Simulation summary

formula; space group; method; atomic volume [Å³/atom]; observed
Mg4SnGeSi2N8; P1; SevenNet-0 (machine-learned potential); 12; -
fluorite-type PtAl2; -; r²SCAN; 17; volume 17.20 Å³/atom (diffraction)